Calculated properties

Na2SeO4 (Fddd) | r2SCAN shifted to the HSE06 gap | refractive index in the long-wavelength limit 1.60 | high-frequency relative permittivity 2.54 | refractive index n (λ = 589 nm) 1.61 | long-wavelength birefringence 0.035 | Δn at 589 nm 0.037 | Abbe number 55 [measured: refractive index = 1.506 (powder, at 589 nm, least principal value, grain immersion)]
SrCaTe2 (P63/mmc) | r2SCAN+rVV10 shifted to the HSE06 gap | refractive index in the long-wavelength limit 2.39 | high-frequency relative permittivity 5.72 | refractive index n (λ = 589 nm) 2.58 | long-wavelength birefringence 0.079 | Δn at 589 nm 0.127 | lowest photon energy with direct absorption coefficient α<sub>dir</sub> ≥ 1 μm⁻¹ 2.94 eV
Na2CuBe2O4 (C2/m) | r2SCAN shifted to the HSE06 gap | refractive index in the long-wavelength limit 1.68 | high-frequency relative permittivity 2.84 | refractive index n (λ = 589 nm) 1.72 | long-wavelength birefringence 0.146 | Δn at 589 nm 0.182 | Abbe number 25
InBi<sub>2</sub>S<sub>4</sub>I (C2/m) | r2SCAN+rVV10 shifted to the HSE06 gap | refractive index in the long-wavelength limit 3.02 | high-frequency relative permittivity 9.13 | refractive index n (λ = 589 nm) 3.43 | long-wavelength birefringence 0.258 | Δn at 589 nm 0.302 | lowest photon energy with direct absorption coefficient α<sub>dir</sub> ≥ 1 μm⁻¹ 2.37 eV
CrSe<sub>3</sub> (P2<sub>1</sub>/c) | r2SCAN+rVV10 shifted to the HSE06 gap | refractive index in the long-wavelength limit 3.27 | high-frequency relative permittivity 10.7 | refractive index n (λ = 589 nm) 4.00 | long-wavelength birefringence 0.783 | Δn at 589 nm 1.245 | lowest photon energy with direct absorption coefficient α<sub>dir</sub> ≥ 1 μm⁻¹ 1.71 eV
YTaCo2Sb2 (Pmn21) | r2SCAN shifted to the HSE06 gap | refractive index in the long-wavelength limit 4.08 | high-frequency relative permittivity 16.6 | refractive index n (λ = 589 nm) 5.61 | long-wavelength birefringence 0.076 | Δn at 589 nm 0.145 | lowest photon energy with direct absorption coefficient α<sub>dir</sub> ≥ 1 μm⁻¹ 1.53 eV
BiLaO<sub>3</sub> (R3c) | r2SCAN shifted to the HSE06 gap + SOC | refractive index in the long-wavelength limit 2.25 | high-frequency relative permittivity 5.07 | refractive index n (λ = 589 nm) 2.35 | long-wavelength birefringence 0.044 | Δn at 589 nm 0.057 | Abbe number 17
CuTl<sub>2</sub>KCl<sub>5</sub> (Ibam) | r2SCAN+rVV10 shifted to the HSE06 gap | refractive index in the long-wavelength limit 2.38 | high-frequency relative permittivity 5.68 | refractive index n (λ = 589 nm) 1.71 | long-wavelength birefringence 0.336 | Δn at 589 nm 0.839 | lowest photon energy with direct absorption coefficient α<sub>dir</sub> ≥ 1 μm⁻¹ 1.10 eV
TiAg<sub>2</sub>F<sub>7</sub> (C2/c) | r2SCAN shifted to the HSE06 gap | refractive index in the long-wavelength limit 2.65 | high-frequency relative permittivity 7.04 | refractive index n (λ = 589 nm) 1.41 | long-wavelength birefringence 2.012 | Δn at 589 nm 1.260 | lowest photon energy with direct absorption coefficient α<sub>dir</sub> ≥ 1 μm⁻¹ 1.00 eV
Ca<sub>2</sub>Cs<sub>3</sub>Br<sub>4</sub>Cl<sub>3</sub> (Immm) | r2SCAN+rVV10 shifted to the HSE06 gap | refractive index in the long-wavelength limit 1.68 | high-frequency relative permittivity 2.82 | refractive index n (λ = 589 nm) 1.70 | long-wavelength birefringence 0.010 | Δn at 589 nm 0.011 | Abbe number 40
AuSr<sub>2</sub>Sb (Fm-3m) | r2SCAN+rVV10 shifted to the HSE06 gap | refractive index in the long-wavelength limit 4.47 | high-frequency relative permittivity 20.0 | refractive index n (λ = 589 nm) 4.02 | lowest photon energy with direct absorption coefficient α<sub>dir</sub> ≥ 1 μm⁻¹ 0.99 eV | calculated absorption onset energy minus bandgap 0.13 eV | lowest photon energy with direct absorption coefficient α<sub>dir</sub> ≥ 10 μm⁻¹ 1.12 eV
USc<sub>2</sub>K<sub>2</sub>S<sub>6</sub> (C2/m) | r2SCAN+rVV10 shifted to the HSE06 gap | refractive index in the long-wavelength limit 2.16 | high-frequency relative permittivity 4.65 | refractive index n (λ = 589 nm) 2.26 | long-wavelength birefringence 0.204 | Δn at 589 nm 0.268 | lowest photon energy with direct absorption coefficient α<sub>dir</sub> ≥ 1 μm⁻¹ 2.64 eV
PtCs<sub>2</sub>P<sub>2</sub> (Cmcm) | r2SCAN+rVV10 shifted to the HSE06 gap | refractive index in the long-wavelength limit 2.68 | high-frequency relative permittivity 7.19 | refractive index n (λ = 589 nm) 3.53 | long-wavelength birefringence 0.482 | Δn at 589 nm 1.361 | lowest photon energy with direct absorption coefficient α<sub>dir</sub> ≥ 1 μm⁻¹ 1.98 eV
TiPbO<sub>3</sub> (P2<sub>1</sub>/m) | r2SCAN shifted to the HSE06 gap | refractive index in the long-wavelength limit 2.21 | high-frequency relative permittivity 4.89 | refractive index n (λ = 589 nm) 2.29 | long-wavelength birefringence 0.112 | Δn at 589 nm 0.126 | Abbe number 21 [measured: TiPbO3 (P4mm): refractive index = 2.668 (ceramic, at 633 nm), electronic permittivity = 7 (300 K)]
Ba3In2Sb4 (C2/c) | r2SCAN+rVV10 shifted to the HSE06 gap | refractive index in the long-wavelength limit 3.31 | high-frequency relative permittivity 11.0 | refractive index n (λ = 589 nm) 4.26 | long-wavelength birefringence 0.281 | Δn at 589 nm 0.626 | lowest photon energy with direct absorption coefficient α<sub>dir</sub> ≥ 1 μm⁻¹ 1.41 eV
C11H15N3O6 (P-1) | r2SCAN+rVV10 shifted to the HSE06 gap | refractive index in the long-wavelength limit 1.75 | high-frequency relative permittivity 3.07 | refractive index n (λ = 589 nm) 1.81 | long-wavelength birefringence 0.370 | Δn at 589 nm 0.439 | lowest photon energy with direct absorption coefficient α<sub>dir</sub> ≥ 1 μm⁻¹ 2.69 eV
C<sub>7</sub>H<sub>8</sub>BrNO<sub>2</sub> (P2<sub>1</sub>/c) | r2SCAN+rVV10 shifted to the HSE06 gap | refractive index in the long-wavelength limit 1.77 | high-frequency relative permittivity 3.13 | refractive index n (λ = 589 nm) 1.82 | long-wavelength birefringence 0.193 | Δn at 589 nm 0.215 | Abbe number 23
Cs<sub>2</sub>Ge<sub>3</sub>Cl<sub>8</sub> (C2/m) | r2SCAN+rVV10 shifted to the HSE06 gap | refractive index in the long-wavelength limit 1.93 | high-frequency relative permittivity 3.73 | refractive index n (λ = 589 nm) 2.00 | long-wavelength birefringence 0.057 | Δn at 589 nm 0.064 | Abbe number 19
Pa<sub>2</sub>Ba<sub>2</sub>O<sub>7</sub> (Imma) | r2SCAN shifted to the HSE06 gap | refractive index in the long-wavelength limit 1.92 | high-frequency relative permittivity 3.69 | refractive index n (λ = 589 nm) 1.95 | long-wavelength birefringence 0.022 | Δn at 589 nm 0.024 | Abbe number 41
K3IrF7 (Cm) | r2SCAN shifted to the HSE06 gap | refractive index in the long-wavelength limit 1.51 | high-frequency relative permittivity 2.28 | refractive index n (λ = 589 nm) 1.54 | long-wavelength birefringence 0.037 | Δn at 589 nm 0.052 | lowest photon energy with direct absorption coefficient α<sub>dir</sub> ≥ 1 μm⁻¹ 2.30 eV
PSe (C2/m) | r2SCAN+rVV10 shifted to the HSE06 gap | refractive index in the long-wavelength limit 2.79 | high-frequency relative permittivity 7.81 | refractive index n (λ = 589 nm) 3.13 | long-wavelength birefringence 0.754 | Δn at 589 nm 0.871 | lowest photon energy with direct absorption coefficient α<sub>dir</sub> ≥ 1 μm⁻¹ 2.12 eV
ULiNaS<sub>3</sub> (P2<sub>1</sub>/m) | r2SCAN shifted to the HSE06 gap | refractive index in the long-wavelength limit 2.22 | high-frequency relative permittivity 4.93 | refractive index n (λ = 589 nm) 2.35 | long-wavelength birefringence 0.243 | Δn at 589 nm 0.369 | lowest photon energy with direct absorption coefficient α<sub>dir</sub> ≥ 1 μm⁻¹ 2.57 eV
Mo<sub>2</sub>ScAgO<sub>8</sub> (P-3m1) | r2SCAN shifted to the HSE06 gap | refractive index in the long-wavelength limit 1.98 | high-frequency relative permittivity 3.92 | refractive index n (λ = 589 nm) 2.03 | long-wavelength birefringence 0.027 | Δn at 589 nm 0.021 | Abbe number 27
C<sub>18</sub>H<sub>13</sub>BrO<sub>2</sub>S (P2<sub>1</sub>) | r2SCAN+rVV10 shifted to the HSE06 gap | refractive index in the long-wavelength limit 2.05 | high-frequency relative permittivity 4.19 | refractive index n (λ = 589 nm) 2.32 | long-wavelength birefringence 0.797 | Δn at 589 nm 1.297 | lowest photon energy with direct absorption coefficient α<sub>dir</sub> ≥ 1 μm⁻¹ 2.75 eV
BiSr<sub>2</sub>LiO (P4/mmm) | r2SCAN shifted to the HSE06 gap | refractive index in the long-wavelength limit 2.88 | high-frequency relative permittivity 8.31 | refractive index n (λ = 589 nm) 3.20 | long-wavelength birefringence 0.256 | Δn at 589 nm 0.307 | lowest photon energy with direct absorption coefficient α<sub>dir</sub> ≥ 1 μm⁻¹ 0.69 eV
double perovskite DySr<sub>2</sub>SbO<sub>6</sub> | r2SCAN shifted to the HSE06 gap | refractive index in the long-wavelength limit 1.87 | high-frequency relative permittivity 3.51 | refractive index n (λ = 589 nm) 1.90 | long-wavelength birefringence 0.010 | Δn at 589 nm 0.010 | Abbe number 48
RhMgRbCl<sub>6</sub> (P312) | r2SCAN+rVV10 shifted to the HSE06 gap | refractive index in the long-wavelength limit 1.78 | high-frequency relative permittivity 3.18 | refractive index n (λ = 589 nm) 1.83 | long-wavelength birefringence 0.031 | Δn at 589 nm 0.042 | Abbe number 21
V<sub>3</sub>O<sub>2</sub>F<sub>6</sub> (P-1) | r2SCAN+U shifted to the HSE06 gap | refractive index in the long-wavelength limit 1.99 | high-frequency relative permittivity 3.95 | refractive index n (λ = 589 nm) 2.39 | long-wavelength birefringence 0.742 | Δn at 589 nm 1.493 | lowest photon energy with direct absorption coefficient α<sub>dir</sub> ≥ 1 μm⁻¹ 2.21 eV
CaCeB<sub>2</sub>O<sub>6</sub> (R-3) | r2SCAN shifted to the HSE06 gap | refractive index in the long-wavelength limit 1.86 | high-frequency relative permittivity 3.46 | refractive index n (λ = 589 nm) 1.92 | long-wavelength birefringence 0.103 | Δn at 589 nm 0.120 | Abbe number 19
Sn<sub>2</sub>BaO<sub>3</sub> (C2/c) | r2SCAN shifted to the HSE06 gap | refractive index in the long-wavelength limit 2.30 | high-frequency relative permittivity 5.31 | refractive index n (λ = 589 nm) 2.66 | long-wavelength birefringence 0.146 | Δn at 589 nm 0.271 | lowest photon energy with direct absorption coefficient α<sub>dir</sub> ≥ 1 μm⁻¹ 2.19 eV
BiCa<sub>2</sub> (I4/mmm) | r2SCAN+rVV10 shifted to the HSE06 gap | refractive index in the long-wavelength limit 3.35 | high-frequency relative permittivity 11.2 | refractive index n (λ = 589 nm) 3.43 | long-wavelength birefringence 0.260 | Δn at 589 nm 1.152 | lowest photon energy with direct absorption coefficient α<sub>dir</sub> ≥ 1 μm⁻¹ 0.71 eV
Mo<sub>2</sub>Zn<sub>3</sub>O<sub>9</sub> (P2<sub>1</sub>/m) | r2SCAN shifted to the HSE06 gap | refractive index in the long-wavelength limit 1.94 | high-frequency relative permittivity 3.75 | refractive index n (λ = 589 nm) 1.98 | long-wavelength birefringence 0.004 | Δn at 589 nm 0.003 | Abbe number 29